Computed values

According to DFT (r2SCAN), the RhIr₂ (001) surface (Immm) (film thickness 4.0 Å) has a mean distance to the nearest neighbour of 2.530 Å, a distance between the film's outermost nuclei of 2.469 Å and a shortest distance between two atoms of 2.469 Å.
According to TASK, a 2D sheet of SnCl₂ (C2/m) (layer count 2) (remark: doubtful: the cells may differ in a second way, such as a distortion that only some of them made, so their differences needn't come from the stated change) has an ionization potential of 6.6 eV. In the lab, SnCl2 (Pnma) shows an ionisation energy of 6.6 eV (film, UPS).
According to DFT (LDA), awaruite (FeNi₃) has a density of states within about 0.4 eV of the Fermi level of 1.031 states/eV per atom, a spin polarisation near the Fermi level of -54.62 % and a largest spin moment on one atom of 2.735 μB. Experimentally, it has an ordered moment of 2.97 μB (Cu3Au type, for Fe, ordered, neutron diffraction).
According to DFT-PBEsol, the Ba₄GeBr₄ (010) surface (C2/m) (film thickness 9.5 Å) has a surface energy of 0.4 J/m².